Computed values

Task: estimate the DFT (r2SCAN) result for intermetallic Ca2ScAg2 in P4/mbm.
Answer: reflectance (450 nm) 69 %, reflectance (550 nm) 66 %, reflectance (633 nm) 64 % and reflectance (650 nm) 64 %

Task: estimate the r²SCAN+rVV10 result for intermetallic Ba2AgAu3Bi4 in P-4m2.
Answer: mean Bader basin volume (Ba) 28.7 Å³, mean Bader basin volume (Ag) 23.1 Å³, mean Bader basin volume (Au) 28.3 Å³ and mean Bader basin volume (Bi) 30.1 Å³

Task: estimate the DFT (r2SCAN) result for intermetallic La6AuIn3 in Pnnm.
Answer: plasma frequency 1.44 eV, rms Fermi velocity 2.02 ×10⁵ m/s, resistivity times mean free path 52.9 ×10⁻¹⁶ Ω m², lowest plasma frequency 1.38 eV, highest plasma frequency 1.49 eV and resistivity times mean free path along best axis 49.0 ×10⁻¹⁶ Ω m²

Task: estimate the DFT (r2SCAN) result for K3Ir2O6 in R-3.
Answer: volume 16 Å³/atom
In experiments on it, the volume is 16.05 Å³/atom (100 K, diffraction).

Q: What does DFT (r2SCAN) give for ZrMoN2 (zirconium molybdenum nitride) in Pnma?
A: The unscreened plasma energy of free electrons is 2.84 eV, the least unscreened plasma energy over polarisations is 2.54 eV, the lowest plasmon is 14.99 eV, the sunlight absorbed by an opaque piece is 54 %, the daylight through a 10 nm film is 26 % and the width of hyperbolic range is 0.00 eV.

Q: What does DFT (r2SCAN) give for ErBiO4 (erbium bismuth oxide) in C2/c?
A: The electron mass (along c) is 0.29 m_e, the electron mass (along b) is 0.38 m_e and the electron mass (normal to the bc plane) is 0.39 m_e.

Task: estimate the hybrid DFT (HSE06) result for CaTiSb2 (calcium titanium antimonide) in R-3m.
Answer: calculated band gap 0.0 eV

Q: What does hybrid DFT (HSE06) give for AcAgF4 (actinium silver fluoride) in P4/mmm?
A: The calculated band gap is 4.6 eV.

Q: What does r²SCAN+rVV10 give for RbCdAuS2 (rubidium cadmium gold sulfide) in Pcca?
A: The mean Bader charge (Rb) is 0.83 e, the mean Bader charge (Cd) is 0.91 e, the mean Bader charge (Au) is -0.03 e and the mean Bader charge (S) is -0.86 e.

Task: estimate the r²SCAN+rVV10 result for Ba3Ag2P4 (barium silver phosphide) in C2/m.
Answer: unscreened plasma energy of free electrons 2.66 eV, least unscreened plasma energy over polarisations 1.28 eV, lowest plasmon 11.68 eV, sunlight absorbed by an opaque piece 62 %, daylight through a 10 nm film 42 % and width of hyperbolic range 0.42 eV

Q: What does DFT (r2SCAN) give for ordered TlIn0.5Al0.5F3 in R-3?
A: The mean Bader basin volume (Tl) is 28.2 Å³, the mean Bader basin volume (In) is 24.7 Å³, the mean Bader basin volume (Al) is 3.0 Å³ and the mean Bader basin volume (F) is 14.1 Å³.

Task: estimate the DFT (r2SCAN) result for L10 PdAu in P4/mmm.
Answer: mean Bader charge (Pd) 0.07 e and mean Bader charge (Au) -0.07 e

Q: What does DFT (r2SCAN) give for Pu3BiH3 (plutonium bismuth hydride) in Pm-3n?
A: The permittivity at 633 nm (ε1) is 4.1 and the permittivity at 633 nm (ε2) is 7.5.

Task: estimate the DFT (r2SCAN) result for intermetallic VAuGa in P4/nmm.
Answer: mean interband ε2 from 800 to 2500 nm 24

Q: What does DFT (r2SCAN) give for intermetallic RbKZnPb in Amm2?
A: The hole mass (along b) is 0.66 m_e, the hole mass (along a) is 0.87 m_e and the hole mass (along c) is 2.8 m_e.

Task: estimate the r²SCAN+rVV10 result for Ca7SBr12 in R-3.
Answer: electron density of states mass 2.0 m_e, effective density of conduction states at 300 K 7.3e+19 per cm³, distance to the next conduction band 0.28 eV, hole mass 3.3 m_e, hole density of states mass 4.3 m_e and effective density of valence states at 300 K 2.2e+20 per cm³